[r2SCAN+D3(BJ)+SOC] L12 Pt3Ag (Pm-3m), Li substituting for Pt, 1 in 24 (remark: doubtful: it includes the strain energy of another functional's geometry): energy of substitution = -0.99 eV
[WC] Rb₂AgCoCl₆(10-10) surface (P-3m1), 17.8 Å slab: specific surface energy = 0.15 J m⁻²
[HSE] NaMgCuF6 (P312), neutral F vacancy, 27-atom cell (remark: doubtful): calculated widest gap in the density of states around EF = 2.793 eV
[GGA-PBEsol] WGe₂ (I4/mmm): DOS within ~0.4 eV of EF = 0.273 states/eV per atom
[AM05] Ba₃Ag₂Sn₂ (C2/m): DOS within ~0.2 eV of EF = 0.599 states/eV per atom
[GGA-PBEsol] NpSe (Fm-3m): unit cell dimension a = 5.689 Å, crystallographic density Dx = 11.40 g/cm^3, average distance from each atom to its closest neighbor = 2.845 Å, shortest interatomic contact = 2.845 Å [observed: a = 5.804 Å (300 K)]
[HSE06+BSE] Lu₂C₃N₆ (R32) (remark: doubtful): binding energy of the lowest Q = 0 exciton = 0.842 eV, E_opt (first bright exciton) = 4.174 eV, n_BSE(589 nm) = 2.091
[r2SCAN+SOC] IrPd₃Al₄ (R3), Ga on the Al site (Ga_{Al}) (next to 6 Al, 2 Ir and 5 Pd), 1/16 substitution: DOS within ~0.4 eV of EF = 0.366 states/eV per atom
[GFN1-xTB (tight binding)] NbW₃S₇Se (P3m1), Sb on the S site (Sb_{S}) (site 6 of 7), 1/21 substitution: DOS within ~0.4 eV of EF = 0.480 states/eV per atom
[vdW-DF-cx] ZrV₂SnSe₈ (C2) (remark: doubtful: it includes the strain energy of another functional's geometry): ΔHf = -0.75 eV per atom
[GGA-PBEsol] Nb2FeB2 (P4/mbm), neutral Fe-on-Nb antisite, 30-atom cell: DOS within ~0.4 eV of EF = 0.540 states/eV per atom, spin polarisation of the electronic states near the Fermi level = 17.35 %, cell spin magnetic moment = 12.05 μB, largest local magnetic moment (spin contribution) = 2.086 μB
[r²SCAN] Nb5TiC6 (C2/m), (010) surface, 4.7 Å film: average distance from each atom to its closest neighbor = 2.164 Å, film thickness (nucleus to nucleus) = 3.136 Å, shortest interatomic contact = 2.112 Å